orthorhombic Mg2CaSe3 [Immm] by PET-MAD-S 1.6 (machine-learned potential) -> volume 22.5 Å³/atom
orthorhombic SeO2 (selenium dioxide) [Fdd2] by PBEsol (remark: without LO-TO splitting) -> highest zone-center phonon 805 cm-1
rhombohedral Al2Ga3P4As [R3m] by PET-MAD-S 1.6 (machine-learned potential) (remark: without LO-TO splitting) -> highest zone-center phonon 458 cm-1
rhombohedral Na2SiSO6 [R3] by r²SCAN+D3(BJ) (remark: without LO-TO splitting) -> highest zone-center phonon 913 cm-1
alpha-chromia by AM05 (remark: not the ground state) -> largest spin moment on one atom 2.928 μB [experimental value: ordered moment 2.76 μB (for Cr, extrapolated to 0 K)]
HfZrCO [P4/mmm] by OFR2 -> volume 12.1 Å³/atom
monoclinic AlGaIn3P5 [Cm], at 6 GPa by r2SCAN -> longest distance from P to its first shell of neighbours 2.508 Å, change in volume -6.605 %
tetragonal Ga2AgLiSe4 [I-42m], on the lattice of LiAgGa2S4 by DD-PBE0+SOC -> computed smallest direct gap 2.166 eV [experimental value: unstrained Li0.5Ag0.5GaSe2 (alloy, I-42d): band gap 2.2 eV]
trigonal GeBi4Te7 [P-3m1], -2.4% uniaxial strain along [11-20] by rVV10 -> energy relative to the unstrained cell 3.140 meV/atom, uniaxial stress, positive in tension -1.212 GPa
LaRhGa3 [I4mm], on the lattice of LaRhSi3 by r2SCAN -> mean distance to the nearest neighbour 2.551 Å, mean distance from the Ga site to its first shell of neighbours 2.508 Å
monoclinic Mg3RbKGeP4 [P2] by EV93 (remark: doubtful) -> hole mass (harmonic mean over directions) 0.958 m_e
rhombohedral Sb3Se2 [R-3m], on the lattice of Sb3Te2 by WC (remark: doubtful: it relaxed to a cell whose proportions differ from the given one's by over 8%; without LO-TO splitting) -> highest zone-center phonon 167 cm-1
rhombohedral Zn4BeS2Se3 [R3m] by r²SCAN+rVV10 -> hole mass (harmonic mean over directions) 0.386 m_e
cubic NbAlSrBaO6 [F-43m] by PBEsol -> formation energy -3.08 eV/atom
orthorhombic Zn6Au2CuNb3 [Cmmm], -2.4% uniaxial strain along [010] by vdW-DF2 -> volume 17.2 Å³/atom
orthorhombic Al3ZnRu2 [Cmmm] by HSE06 -> density of states within about 0.2 eV of the Fermi level 0.277 states/eV per atom
K2HfBr6 [C2/m] by LDA (remark: doubtful: it includes the strain energy of another functional's geometry) -> formation energy -2.03 eV/atom
CuIr2 [P-3m1] by r2SCAN -> density of states within about 0.2 eV of the Fermi level 0.698 states/eV per atom, mean Fermi velocity 5.846 10⁵ m/s, Drude plasma energy (mean over directions) 7.494 eV, Drude plasma energy (in the basal plane) 7.652 eV, Drude plasma energy (along c) 7.168 eV, resistivity times mean free path, ρλ (mean over directions) 6.057 10⁻¹⁶ Ω m²
orthorhombic VCa2O3 [Immm], -1.6% uniaxial strain along [010] by vdW-DF-cx -> largest spin moment on one atom 2.471 μB
rhombohedral Rb3TeO3F3 [R3], on the lattice of Cs3TeO3F3 by HSE12s+SOC -> computed smallest direct gap 4.660 eV
monoclinic Ga3AlPAsSb2 [Pm] by HSE06 -> hole mass (harmonic mean over directions) 0.147 m_e, energy of mixing from Ga4PAsSb2 and Al4PAsSb2 in the Amm2 structure 2.118 meV/atom
orthorhombic RuTa2Ti [Immm] by PET-MAD-S 1.6 (machine-learned potential) -> shear modulus (Hill average) 95.43 GPa, Young's modulus (Hill average) 244.7 GPa, Poisson's ratio (Hill average) 0.282, longitudinal speed of sound in a polycrystal 4.937 km/s, transverse speed of sound in a polycrystal 2.720 km/s, elastic Debye temperature 354.9 K
cubic CuIrZrMg [F-43m] by r²SCAN+SOC -> density of states within about 0.2 eV of the Fermi level 0.577 states/eV per atom
Ni4Sn5Ge3 [P-43m] by r²SCAN+SOC (remark: doubtful) -> density of states within about 0.4 eV of the Fermi level 0.340 states/eV per atom
rhombohedral Cu3AsSe3S [R3m], at 2 GPa by PBEsol -> volume 19.7 Å³/atom
tetragonal Zn3AuSr [I4mm] by HSE06 -> computed band gap 0.00 eV
rhombohedral Sn2Si3C4Ge [R3m], at 6 GPa by HSE06 -> volume 13.8 Å³/atom
Y3Ag2Ga [P4/mmm] by LDA -> volume 21.9 Å³/atom
trigonal ZnSe (zinc selenide) [P3m1], +3% biaxial strain in the (0001) plane by PBEsol (remark: doubtful) -> mean electronic relative permittivity 7.491, long-wavelength refractive index (mean over directions) 2.737 [experimental value: unstrained ZnSe (F-43m): refractive index 2.4 (at 2500 nm); unstrained ZnSe (cubic, F-43m): electronic permittivity 5.9]
Heusler Co2MnGa [Fm-3m], +2% biaxial strain in the (111) plane, other dimensions held by WC -> density of states within about 0.2 eV of the Fermi level 0.638 states/eV per atom, mean Fermi velocity 1.855 10⁵ m/s, spin polarisation near the Fermi level 65.22 %, largest spin moment on one atom 2.692 μB [experimental value: unstrained Co2MnGa (L21, Fm-3m): ordered moment 3 μB (for Mn)]
tetragonal Li2SrSiTe4 [I-42m], +2.4% biaxial strain in the (001) plane, other dimensions held by MACE-MPA-0 (machine-learned potential) -> lowest optical phonon at the zone centre (negative if imaginary) 39.59 cm⁻¹
WSi2C3 [Imm2] by PET-OMat-S (machine-learned potential) -> volume 11.4 Å³/atom